DFT results

Q: What does r²SCAN+rVV10 give for AuPtLa [No. 189]?
A: The volume is 22.3 A^3/atom.

Q: What does HSE06 give for Cs4SnF6 [Cm]?
A: The calculated smallest direct band-gap energy Eg,dir is 4.77 eV.

Task: estimate the PBE result for NbZrF₆ [No. 225].
Answer: volumetric mass density 3.30 g cm⁻³, decomposition energy (negative if stable) 205 meV per atom and energy of cohesion 5.59 eV atom⁻¹

Q: What does r²SCAN+U give for WKF₆ [No. 44] (remark: the magnetic order is undecided)?
A: The total magnetic moment per atom is 0.12 Bohr magnetons per atom.

Q: What does r2SCAN give for Fe₁₀Zr₁₀Si₁₀H₉ [No. 81]?
A: The formation enthalpy is -0.60 eV atom⁻¹.

Q: What does r2SCAN give for TaBO₄ (tantalum orthoborate) [No. 141]?
A: The formation enthalpy is -2.93 eV atom⁻¹.

Task: estimate the r2SCAN result for Al₂FeZr₆ [No. 189] (NM calculation).
Answer: volumetric mass density 6.02 g cm⁻³, energy of cohesion 5.37 eV atom⁻¹ and density of states at the Fermi level 1.175 per eV per atom

Q: What does PBE give for Gd3AlO6 [Cmc21]?
A: The volumetric mass density is 7.10 g cm⁻³, the decomposition energy (negative if stable) is 8 meV per atom and the energy of cohesion is 6.67 eV atom⁻¹.

Task: estimate the PBEsol+DMFT at 600 K, paramagnetic result for TcAl₄ZnS₈ [No. 31] (double counting: following, kelvin: 600).
Answer: Eg (DMFT, paramagnetic) 0.0 eV, largest persistent on-site moment along one axis in the paramagnetic DMFT solution 0.9 μB and maximum DMFT instantaneous local moment √⟨m_z²⟩ 1.53 μB

Q: What does r²SCAN+rVV10 give for Au₅S₂Br [No. 67]?
A: The volumetric mass density is 9.64 g cm⁻³, the decomposition energy (negative if stable) is 30 meV per atom and the energy of cohesion is 3.38 eV atom⁻¹.

Task: estimate the PBE result for MgAl₂S₄ (magnesium thioaluminate) [No. 121].
Answer: volume 22.3 A^3/atom
As measured, MgAl2S4 (Pnma) has a volume of 19.10 Å³/atom (diffraction).

Q: What does r2SCAN give for V₄TiC₄ [No. 87]?
A: The shear modulus G is 161 GPa and the modulus of elasticity in tension is 394 GPa.